Computed values

formula & symmetry & case & functional & cell volume per atom [Å^3/atom] & experiment \\
\hline
ordered Rb$_{0.5}$K$_{0.5}$BaP & P$\bar{4}$m2 & - & r²SCAN & 38.2 & - \\
Sn4SiCGe4 & P1 & at 3 GPa & PET-OMat-S+D3(BJ) (machine-learned potential) & 22.9 & - \\
NaBeAs & P6$_{3}$/mmc & (10$\bar{1}$0) plane strained biaxially by -2% & PET-OMAD-S (machine-learned potential) & 17.9 & unstrained NaBeAs (P63/mmc): volume = 18.85 Å³/atom (diffraction) \\
Ti$_{3}$Cu$_{4}$ & I4/mmm & uniaxial strain ε = +1.5% along [110] & GGA-PBEsol & 13.5 & unstrained Ti3Cu4 (I4/mmm): volume = 13.86 Å³/atom (diffraction) \\
Ti$_{2}$Pt$_{3}$ & Cmcm & uniaxial strain ε = +2.4% along [001] & r²SCAN & 15.8 & - \\
Sb$_{2}$SeO$_{6}$ & Ccce & - & HSE & 13.0 & - \\
KOsO$_{3}$ & Pm$\bar{3}$m & - & rev-vdW-DF2 & 12.0 & - \\
MnZnS$_{2}$ & P3m1 & (10$\bar{1}$0)-layered antiferromagnetic order & r²SCAN & 20.5 & - \\
Ta2Se3 & P21/m & -0.75% biaxial strain in the (100) plane & GGA-PBEsol & 19.2 & - \\
C22H12O4 & P-1 & - & r2SCAN+D3(BJ) & 9.7 & - \\
Au$_{3}$Ge & Imm2 & - & r²SCAN & 18.5 & - \\
AuLi2 & Immm & - & PET-OMAD-S (machine-learned potential) & 14.9 & - \\
SbS & P6$_{3}$mc & - & LDA & 27.2 & - \\
AgCu$_{2}$Cl$_{4}$ & P$\bar{4}$2m & at 1 GPa & r²SCAN & 22.5 & - \\
CsCl-type PuTe & - & - & vdW-DF2 & 31.7 & PuTe (Fm-3m): volume = 29.09 Å³/atom (diffraction) \\
CuZnHgBTe4 & I-4 & - & PET-OMAD-S (machine-learned potential) & 25.7 & - \\
Sc$_{3}$CoAg$_{2}$ & Cmmm & (001) plane strained biaxially by +2.4% & r²SCAN & 18.6 & - \\
ScAg$_{2}$O$_{4}$ & I4$_{1}$/a & (001) plane strained biaxially by -1% & GGA-PBEsol & 11.2 & - \\
TbNiC$_{2}$ & Amm2 & - & SevenNet-0 (machine-learned potential) & 12.3 & - \\
PbSn$_{3}$TeSe$_{3}$ & Amm2 & - & PET-MAD-S 1.6 (machine-learned potential) & 29.9 & - \\
Sr$_{5}$PbTe$_{6}$ & P$\bar{3}$1m & - & GAM & 40.2 & - \\
Ba$_{3}$HfMn$_{2}$O$_{9}$ & P3m1 & - & SevenNet-l3i5 (machine-learned potential) & 13.4 & - \\
C$_{3}$H$_{9}$ClGe & P2$_{1}$/m & at 4 GPa & PET-OMAD-S+D3(BJ) (machine-learned potential) & 8.4 & - \\
ZrCuGe & P4/nmm & - & MS2 & 16.0 & - \\
SrZnSi & P-6m2 & - & MACE-MPA-0 (machine-learned potential) & 24.3 & - \\
Ti4InGaC2 & R-3m & - & HSE & 14.2 & - \\
YCu$_{2}$Sn$_{2}$ & P4/nmm & (001) plane strained biaxially by +2% & r2SCAN+D3(BJ)-ATM & 20.4 & - \\
La$_{2}$Ni$_{2}$In & P4/mbm & (100) plane strained biaxially by +2.4% & GGA-PBEsol & 22.0 & - \\
CmSe2 & P4/nmm & - & GGA-PBEsol & 22.7 & - \\
Co$_{2}$CuAl$_{4}$ & R$\bar{3}$m & - & r²SCAN & 12.9 & - \\
TiCo$_{6}$Al$_{6}$ & Immm & (001) plane strained biaxially by -1% & GGA-PBEsol & 12.3 & - \\
Gd$_{2}$MoO$_{6}$ & I$\bar{4}$2m & - & r²SCAN & 14.8 & - \\